AlBiO₃(001) in Pcca, No. 54 (film thickness 14.7 Å) was studied in DFT (r2SCAN), where its calculated E_g^dir equals 2.374 eV.

Ag₂GeSSe₂(100) in Cmc2₁, No. 36 (film thickness 18.2 Å) was studied in hybrid DFT (HSE06), where its calculated E_g^dir equals 1.504 eV.

WLa₂N₄(001) in Fddd, No. 70 (film thickness 6.6 Å) was studied in BEEF-vdW, where its calculated E_g^dir equals 1.399 eV.

A 2D sheet of ordered HfS₁.₅Te₀.₅ in Pm, No. 6 (1-layer-thick film) was studied in HSE06+D3, where its calculated E_g^dir equals 0.708 eV.

Within HSE03, NbAlO₄(001) in P2/c, No. 13 (film thickness 7.3 Å) is found to have a calculated E_g^dir of 4.008 eV.

Within vdW-DF-cx, Sr2PbO4-type SnCd₂O₄(110) (film thickness 9.7 Å) is found to have a calculated E_g^dir of 0.213 eV.

Within HISS+SOC, AuCsSe₃ in C2/c, No. 15 is found to have a calculated E_g^dir of 2.667 eV.

A sheet of Sb2SSeTe in Cm (2 layers) was studied in HSE06+D3, where its calculated E_g^dir equals 0.662 eV.

A 2D sheet of RhBiBr₆ in C2, No. 5 (2-layer slab) was studied in TM, where its calculated E_g^dir equals 1.687 eV.

As measured, bulk NbBiO4 (P-1) has a band gap of 3.36 eV (powder, diffuse reflectance). NbBiO₄(101) in I4₁/a, No. 88 (film thickness 9.6 Å) was studied in HSE12, where its calculated E_g^dir equals 4.817 eV.

Within HISS, Hg₄PbSe₅(100) in Imm2, No. 44 (film thickness 8.8 Å) is found to have a calculated E_g^dir of 1.753 eV.

A 2D sheet of BiYO₂I₂ in P4mm, No. 99 (1-layer-thick film) was studied in HSE06+D3, where its calculated E_g^dir equals 3.320 eV.

Experiment gives bulk SnO2 (tetragonal, P42/mnm) a band gap of 3.6 eV. Within hybrid DFT (HSE06), rutile SnO₂(101) (film thickness 10.7 Å) is found to have a calculated E_g^dir of 2.309 eV.

The (100) surface of MgZn2Se2Te in Imm2 (6.2 Å film) was studied in hybrid DFT (HSE06), where its calculated E_g^dir equals 3.038 eV.

ZrCuTlSe₃ in Cmcm, No. 63 was studied in hybrid DFT (HSE06), where its calculated E_g^dir equals 1.095 eV.

Experiment gives AlAs (zincblende, F-43m) a smallest direct gap of 3.03 eV (300 K, excitonic gap, high impurity content, photoluminescence). wurtzite AlAs in P6₃mc, No. 186 was studied in HSE06@PBE, where its calculated E_g^dir equals 2.500 eV.